Computed values

1. Ti₃WNi₂ in P4/mmm, on the lattice of Ti3WIr2: DFT (r2SCAN) product of resistivity and electron mean free path along the c direction 12.61 10⁻¹⁶ Ω m²
2. K₂HfBr₆ in C2/m: PET-MAD-S 1.6 (machine-learned potential) (remark: without LO-TO splitting) highest Γ-point phonon frequency 205 cm^-1
3. Mg₂LaPtGa in I4mm: DFT-PBEsol ρ(300 K) 23.1 micro-ohm cm
4. Ca₂MgTe₂S in Immm: DFT (r2SCAN) volume 27.7 Å3/atom
5. Zr₄GaN₂S in P-6m2: SevenNet-0 (machine-learned potential) Hill-averaged shear modulus GH 53.61 GPa, aggregate Young's modulus Y (VRH) 142.8 GPa, elastic stiffness c11 194.4 GPa, elastic stiffness c12 88.34 GPa, elastic stiffness c13 123.4 GPa, elastic stiffness c33 239.4 GPa
6. CuInBr₄ in I-4: DFT (r2SCAN) enthalpy of formation -0.90 eV per atom
7. AlNbO₄ in P2₁/c: DFT-PBEsol (remark: without LO-TO splitting) highest Γ-point phonon frequency 848 cm^-1
8. Ni₃Sn in P6₃/mmc: HSE12 volume 12.4 Å3/atom [experiment: volume = 12.89 Å³/atom (diffraction)]
9. ordered PbZnS₁.₅Te₀.₅ in R3m: DFT-PBEsol computed energy band gap 0.00 eV
10. Ca₂IrPtZn in Cm: hybrid DFT (HSE06) computed energy band gap 0.00 eV
11. ZrAg₃ in P6₃/mmc: r2SCAN+SOC electronic density of states near the Fermi level (within about 0.2 eV) 0.797 states/eV per atom
12. GeCu₃ in P6₃/mmc: LAK electronic density of states near the Fermi level (within about 0.2 eV) 0.273 states/eV per atom
13. Hf₂NbBi in P4/mmm: AM05 elastic stiffness c13 82.86 GPa, elastic stiffness c33 192.9 GPa, elastic stiffness c44 65.77 GPa, polycrystalline Poisson's ratio ν (Hill average) 0.288, polycrystalline longitudinal elastic wave velocity vl 4.011 km s⁻¹, shear sound speed (polycrystalline) 2.188 km s⁻¹
14. Co₂C in Pnnm, +2.4% uniaxial strain along [100], other dimensions held: DFT (r2SCAN) lowest Γ-point phonon frequency excluding acoustic modes (imaginary reported as negative) 121.1 cm^-1
15. CaMg2Bi2 in P-3m1, -1.5% biaxial strain in the (0001) plane: DFT-PBEsol lowest Γ-point phonon frequency excluding acoustic modes (imaginary reported as negative) 58.14 cm^-1, isotropic average of the lattice thermal conductivity tensor at 300 K 4.246 W m⁻¹ K⁻¹, 300 K lattice thermal conductivity (LTC) transverse to the c axis 4.040 W m⁻¹ K⁻¹, c-axis κ_lat at 300 K 4.657 W m⁻¹ K⁻¹, lattice thermal conductivity (κxx + κyy + κzz)/3 at 300 K with one isotope per element 4.262 W m⁻¹ K⁻¹ [experiment: unstrained CaMg2Bi2 (P-3m1): thermal conductivity = 2.91 W/(m K) (polycrystal, 295 K, less the electrons' part, measured total less Wiedemann-Franz electronic part); unstrained CaMg2Bi2 (P-3m1): thermal conductivity = 2.9 W/(m K) (polycrystal, 302 K, less the electrons' part)]
16. LaPtNiSi in R3m: PET-OMat-S (machine-learned potential) lowest Γ-point phonon frequency excluding acoustic modes (imaginary reported as negative) 78.61 cm^-1
17. GaAl₂N₃ in I4/mmm, +1.6% biaxial strain in the (001) plane, other dimensions held: HSE06+BSE Eb^exc of the direct-exciton ground state 0.299 eV, energy of the first bright exciton 4.249 eV, n(589 nm) with excitonic effects 2.410 [experiment: GaAl2N3 (alloy, P63mc): refractive index = 2.176 (film, in the basal plane, prism coupling at 632.8 nm)]
18. AuSb in P6₃/mmc: DFT (r2SCAN) (remark: doubtful: two programs disagree under PBEsol) phonon-induced electrical resistivity parallel to the basal plane at 300 K 16.80 micro-ohm cm, ρc (phonon-limited, 300 K) 16.23 micro-ohm cm, λep 0.812
19. GePb₂Te₃ in P-3m1, at 2 GPa: CAM-B3LYP computed lowest direct bandgap 3.235 eV
20. tetradymite Bi₂Te₂S: rVV10 volume 32.8 Å3/atom [experiment: volume = 32.29 Å³/atom (diffraction)]
21. MgCdZnSe3 in R3m: HSEsol Debye characteristic temperature from elastic data 227.0 K
22. ordered MgHf₀.₅Zr₁.₅In₃ in I4mm, at 3 GPa: DFT (r2SCAN) a-axis length 4.406 angstrom, c-axis lattice parameter 26.24 angstrom, crystal density 7.755 g cm⁻³, ⟨dNN⟩ 3.093 angstrom, shortest Mg nearest-neighbour distance 3.100 angstrom, longest Mg bond length in the first coordination shell 3.116 angstrom
23. CuAgCl2 in P-4m2: MGGAC harmonic average of the effective mass of holes over crystal directions 1.221 m0
24. NaSr₂LaSe₄ in P2/m: HISS computed lowest direct bandgap 2.582 eV